r2SCAN predicts that EuCdSi (space group P63/mmc) has an E<sub>form</sub> of -0.5 eV atom⁻¹.
r2SCAN+rVV10 predicts that nickel platinum oxide (Ni<sub>2</sub>PtO<sub>6</sub>) (space group P-31m, #162) has an E<sub>form</sub> of -0.8 eV atom⁻¹.
r2SCAN+rVV10 gives AgV2O2F5 (space group I4/mmm) an E<sub>form</sub> of -2.6 eV atom⁻¹.
r2SCAN predicts that thortveitite (scandium pyrosilicate) (space group C2/m, #12) has an E<sub>form</sub> of -3.4 eV atom⁻¹.
r2SCAN+rVV10 predicts that TlPdBr3 (space group Cmcm) has an E<sub>form</sub> of -0.6 eV atom⁻¹.
r2SCAN predicts that cesium rubidium sulfide (CsRbS) (space group F-43m, #216) has an E<sub>form</sub> of -1.2 eV atom⁻¹.
r2SCAN predicts that CsBaFe2O3N (space group P-1) has an E<sub>form</sub> of -1.6 eV atom⁻¹.
PBE predicts that disilver oxide (space group I4<sub>1</sub>/amd, #141) has an E<sub>form</sub> of 0.0 eV atom⁻¹. In the lab, Ag2O (Pn-3m) shows a formation enthalpy of -30.56 kJ/mol (298 K).
r2SCAN+rVV10 gives Hf2TaO6Br (space group Cmcm) an E<sub>form</sub> of -3.2 eV atom⁻¹.
r2SCAN predicts that nickel(II) tellurite (space group Pnma, #62) has an E<sub>form</sub> of -1.1 eV atom⁻¹.
r2SCAN predicts that B2 RuGa has an E<sub>form</sub> of -0.3 eV atom⁻¹. In experiments on it, the formation enthalpy is -70.8 kJ/mol (give or take 0.024, by direct synthesis calorimetry).
r2SCAN+rVV10 gives niobium nickel iodide (NbNi<sub>5</sub>I<sub>2</sub>) (space group I4/mmm, #139) an E<sub>form</sub> of -0.1 eV atom⁻¹.
r2SCAN+U predicts that VO2 (space group Im-3m) has an E<sub>form</sub> of -2.3 eV atom⁻¹. When VO2 (monoclinic, P21/c) is measured, the formation enthalpy is -718 kJ/mol, or -2.48 eV/atom (298 K).
r2SCAN gives cobalt nickel hydride (Co<sub>2</sub>Ni<sub>2</sub>H) (space group P-3m1, #164) an E<sub>form</sub> of 0.1 eV atom⁻¹.
r2SCANh predicts that strontium beryllium oxide (SrBe<sub>4</sub>O<sub>5</sub>) (space group C2, #5) has an E<sub>form</sub> of -3.0 eV atom⁻¹.
r2SCAN+rVV10 gives B2 potassium iodide an E<sub>form</sub> of -1.7 eV atom⁻¹. Experiment gives KI (Fm-3m) a formation enthalpy of -327.9 kJ/mol (298 K).
r2SCAN predicts that bismuth oxide (Bi<sub>4</sub>O<sub>7</sub>) (space group P-1, #2) has an E<sub>form</sub> of -1.2 eV atom⁻¹.
r2SCAN gives scandium iron silicide (ScFe<sub>4</sub>Si<sub>2</sub>) (space group Pnnm, #58) an E<sub>form</sub> of -0.4 eV atom⁻¹.
r2SCAN+rVV10 gives SeOCl<sub>2</sub> (space group P-1, #2) an E<sub>form</sub> of -0.6 eV atom⁻¹.
r2SCAN gives the Hf-Re-Cu compound Hf<sub>5</sub>Re<sub>4</sub>Cu (space group P4/nmm, #129) an E<sub>form</sub> of -0.3 eV atom⁻¹.
PBE gives the Li-Ga compound Li<sub>3</sub>Ga<sub>2</sub> (space group R-3m, #166) an E<sub>form</sub> of -0.3 eV atom⁻¹.
r2SCAN gives iron palladium phosphide (FePdP) (space group Pnma, #62) an E<sub>form</sub> of -0.4 eV atom⁻¹.
r2SCAN gives lithium iridium boride (LiIrB) (space group Fddd, #70) (spin-restricted) an E<sub>form</sub> of -0.6 eV atom⁻¹.
r2SCAN predicts that U<sub>2</sub>AsP (space group C2/c, #15) has an E<sub>form</sub> of -1.3 eV atom⁻¹.